DFT results

* Nb₂O₅ (Pmmn), (010) facet, thickness t = 19.3 Å: PBE ionization potential (IP) 5.75 eV; vs experimental value: Nb2O5 (phase not stated): ionisation energy = 7.79 eV
* cubic BAs (F-43m), (110) surface, 8.5 Å film: r2SCAN+D3(BJ) E_vac − E_CBM 4.71 eV
* TiWGe2Si2 (C2), (100) surface, 8.3 Å film: PBE density of states within about 0.2 eV of the Fermi energy 0.554 states/eV per atom
* SiO₂ (P1), P substituting for O (site 6 of 8), substitution level 1/16: PBEsol net μ_spin per cell 1 μB, largest atomic spin magnetic moment 0.367 μB
* WO₂ (P2₁/c): PBEsol mean atomic volume 9.9 Å^3/atom; vs experimental value: volume = 11.09 Å³/atom (diffraction)
* B2 HfCo, (110) facet, thickness t = 13.2 Å: PBE (remark: not the ground state) density of states within about 0.2 eV of the Fermi energy 0.618 states/eV per atom, spin polarisation near the Fermi level 29.63 %, largest atomic spin magnetic moment 1.052 μB
* In₂AlP₃ (P3m1), (112̄0) facet, thickness t = 8.2 Å: HSE06 E_vac − E_CBM 3.72 eV
* Ga₃NAs₂ (P3m1): PBEsol lattice parameter a 3.747 Å, c-axis lattice parameter 9.254 Å
* GeIn₂Te₄, atomically thin sheet: PBEsol WF 5.17 eV
* CuPt-ordered GaP₀.₅As₀.₅: PBEsol lattice parameter a 3.922 Å, c-axis lattice parameter 19.22 Å, volumetric mass density 4.773 g/cc, nearest-neighbor distance averaged over all atoms 2.379 Å, closest atom–atom distance 2.354 Å
* InGaSeTe, sheet: LDA (remark: doubtful) ionization potential (IP) 5.56 eV
* Li6O2ClBr (P4/mmm), neutral Br vacancy, 40-atom cell: r2SCAN net μ_spin per cell 1 μB, largest atomic spin magnetic moment 0.017 μB
* ScAlIn₂O₆ (Cm): LDA mean atomic volume 11.6 Å^3/atom
* WGe2 (I4/mmm), (100) surface, 5.0 Å film: PBEsol density of states within about 0.2 eV of the Fermi energy 0.495 states/eV per atom
* HfCoIrSi₂ (Cmme), (110) facet, thickness t = 9.5 Å: WC magnetization M 0.00 μB per atom
* HfGa2-type TiAl₂, Si substituting for Al (next to 6 Al and 6 Ti), substitution level 1/16: LDA density of states within about 0.4 eV of the Fermi energy 0.458 states/eV per atom
* TiNbC₂ (R3̄m), (101̄0) facet, thickness t = 5.4 Å: PET-MAD-S 1.6 (machine-learned potential) specific surface energy 3.89 J m⁻²
* fcc Ti, (001) facet, thickness t = 6.2 Å: CHGNet 0.3.0 (machine-learned potential) specific surface energy 0.79 J m⁻²; vs experimental value: Ti (phase not stated): mean surface energy = 1.7 J/m² (high temperature, printed temperature unit doubtful)
* ordered GaSe₀.₅S₀.₅ (P3m1), atomically thin sheet, 2-layer: r2SCAN+D3(BJ) electron effective mass 0.44 mₑ
* Mo₂CB (R3̄m), neutral B self-interstitial, 28-atom host supercell, chemical potentials taken from the elemental phases: PET-OMat-S (machine-learned potential) formation enthalpy 0.45 eV
* KNbO₃ (Pm), Re substituting for Nb, +2.25% biaxial strain in the (001) plane, 1/6 doping: LDA b lattice parameter 4.036 Å, c-axis lattice parameter 4.036 Å, volume change per atom -0.270 %
* La₂Ni₂I (P6̄m2), (112̄0) facet, thickness t = 6.1 Å: PBEsol WF 3.18 eV
* Fe2Ni3 (C2/m), (100) surface, 7.1 Å film: r2SCAN magnetization M 1.58 μB per atom
* ilmenite ZnSnO₃, (0001) facet, thickness t = 9.4 Å: PBEsol specific surface energy 0.46 J m⁻²